First-principles data

At the HSE06+D3(BJ) level, the (100) surface of Al5P3Sb2 [I-4m2] (8.1 Å film) shows an ionization energy of 5.4 eV.
According to PBEsol, the PdHfO₃ (112̄0) surface [#148] (film 5.5 angstroms in thickness) (remark: doubtful: the cells may differ in a second way, such as a distortion that only some of them made, so their differences needn't come from the stated change) has an ionization energy of 5.9 eV.
At the rev-vdW-DF2 level, the zinc blende ZnS (110) surface (film 7.6 angstroms in thickness) shows an ionization energy of 6.2 eV. Measurements on the (110) surface of ZnS (F-43m) find an ionisation energy of 7.5 eV ((110) face, photoemission).
According to PBE, the ordered Hf₀.₅Zr₀.₅O₂ (110) surface [#88] (film 7.1 angstroms in thickness) has an ionization energy of 5.6 eV.
According to r²SCAN, the AgHF₂ (101̄0) surface [#166] (film 8.9 angstroms in thickness) has an ionization energy of 6.6 eV.
According to r2SCAN+D3(BJ), a sheet of PbZrBr6 [P312] (3 layers) has an ionization energy of 7.2 eV.
At the rSCAN level, the ordered AlP₀.₅Sb₀.₅ (112̄0) surface [#160] (film 10.3 angstroms in thickness) shows an ionization energy of 5.2 eV.
According to PBE, the (110) surface of LaSO [Cmce] (10.9 Å film) has an ionization energy of 3.7 eV.
At the RPBE level, Sn on the Ti site in a sheet of TiCl₃ (25% Sn substitution) shows an ionization energy of 5.3 eV.
At the PBE level, a two-dimensional structure of ScSb₃STe₅ (remark: doubtful) shows an ionization energy of 4.6 eV.
According to PBEsol, the (010) surface of Hg3ZnSe2Te2 [Cm] (6.6 Å film) has an ionization energy of 5.1 eV.
At the SCAN level, a (100) film of InGa2P2As (about 8 Å thick (on the ordered crystal's own axes)) shows an ionization energy of 5.4 eV.
According to LAK, the SnPbS₂ (110) surface [#123] (film 11.8 angstroms in thickness) has an ionization energy of 4.2 eV.
According to HSE06, the ScAl₅N₆ (010) surface [#12] (film 8.8 angstroms in thickness) has an ionization energy of 5.5 eV.
According to HSE06@PBE, the ordered Mg₀.₅Cd₀.₅Te (110) surface [#122] (film 9.1 angstroms in thickness) has an ionization energy of 6.0 eV.
According to PBEsol, the ordered Sn₀.₂₅Si₀.₂₅Ge₀.₅ (110) surface [#122] (hydrogen-terminated film, 6.3 Å thick) has an ionization energy of 4.7 eV.
According to LDA, a sheet of alpha-PtO2 [P-3m1] (4 layers) has an ionization energy of 7.0 eV.
According to HSE06@PBE, a film, in (010) orientation, of Ga₂AlNP₂ (≈7-Å-thick layer with the outermost P substituted by Sb, indices in the ordered crystal's lattice basis) has an ionization energy of 5.6 eV.
According to PBE, a two-dimensional structure of ordered GeTe₀.₆₂₅Se₀.₃₇₅ has an ionization energy of 4.3 eV.
According to RPBE, the rutile HfO₂ (001) surface [#136] (film 8.0 angstroms in thickness) has an ionization energy of 4.8 eV.
At the PBEsol level, O on the P site in a sheet of BP (1 out of 16) shows an ionization energy of 4.2 eV.
At the PBEsol level, the ordered Si₀.₅Ge₀.₅ (101̄0) surface [#186] (hydrogen-terminated film, 10.2 Å thick) shows an ionization energy of 4.4 eV.
According to PBE, the pyrite-type OsS₂ (001) surface [#205] (film 11.3 angstroms in thickness) has an ionization energy of 4.9 eV.
At the PBEsol level, the (100) surface of α-cristobalite SiO2 [P43212] (12.6 Å film) shows an ionization energy of 6.9 eV. When SiO2 (amorphous) is measured, the ionisation energy is 9.4 eV.